Computed values

CuZnPCl, 2D sheet by DFT-PBEsol => net magnetic moment μ 0.14 Bohr magnetons per atom
Eu12Pd6Ge (space group #204) by PBE+U => net magnetic moment μ 4.64 Bohr magnetons per atom
V2TaNbO8 (space group #21), biaxially strained by -4.5% in the (001) plane by DFT-PBE => net magnetic moment μ 0.31 Bohr magnetons per atom
PdCoNi2 (space group #216) by AM05 => net magnetic moment μ 0.85 Bohr magnetons per atom
NiFe (space group #12) by DFT (LDA) => net magnetic moment μ 1.56 Bohr magnetons per atom; vs lab value: Fe0.5Ni0.5 (alloy, Fm-3m): saturation moment per atom = 1.69 μB (experimental value quoted from Swartzendruber et al.)
beta-CrPO4 (space group #63) by DFT (LDA) (remark: not the ground state) => net magnetic moment μ 0.50 Bohr magnetons per atom
FePO4 (space group Cmcm) by DFT-r2SCAN => net magnetic moment μ 0.83 Bohr magnetons per atom
PdNi2 (space group #139), opposite spins on successive (100) layers by WC => net magnetic moment μ 0.00 Bohr magnetons per atom
TiCoNiAl (space group #99) by DFT-r2SCAN => net magnetic moment μ 0.32 Bohr magnetons per atom
MgVPCl (space group #123), biaxially strained by -1.5% in the (001) plane by LDA (VWN) => net magnetic moment μ 0.00 Bohr magnetons per atom
SrCu2B2O6 (space group #140) by DFT-PBE (remark: not the ground state) => net magnetic moment μ 0.00 Bohr magnetons per atom
CoCu (space group P-6m2) by DFT-PBEsol => net magnetic moment μ 0.79 Bohr magnetons per atom
CrVTe4 (space group #187) by r²SCAN+rVV10 => net magnetic moment μ 0.51 Bohr magnetons per atom
WCoGe (space group #189) by DFT-PBE => net magnetic moment μ 0.34 Bohr magnetons per atom
WReS2Se2 (space group #187), pressurized to 4 GPa by optB88-vdW => net magnetic moment μ 0.07 Bohr magnetons per atom
Ba2TiVO6 (space group #123), +3% [001] uniaxial strain by LAK => net magnetic moment μ 0.10 Bohr magnetons per atom
CrNbN2 (space group #187), opposite spins on successive (10-11) layers by DFT-PBE => net magnetic moment μ 0.00 Bohr magnetons per atom
CoCu3 (space group #123) by DFT (LDA) => net magnetic moment μ 0.38 Bohr magnetons per atom
FePdNi6 (space group #123) by DFT-PBEsol => net magnetic moment μ 0.83 Bohr magnetons per atom
PbSrRu2O6 (space group #44) by DFT-r2SCAN => net magnetic moment μ 0.40 Bohr magnetons per atom
TiVO4, 2D sheet, +1.5% in-plane uniaxial strain perpendicular to the shortest lattice vector, other dimensions fixed by DFT-PBEsol => net magnetic moment μ 0.17 Bohr magnetons per atom
FeRu (space group #221), +2% biaxial strain in (001), no Poisson relaxation by RPBE => net magnetic moment μ 0.00 Bohr magnetons per atom
Co4SiO7 (space group #173) by PBE+U => net magnetic moment μ 0.75 Bohr magnetons per atom
Sr2ZrRuO6 (space group #123) by DFT-PBEsol (remark: not the ground state) => net magnetic moment μ 0.14 Bohr magnetons per atom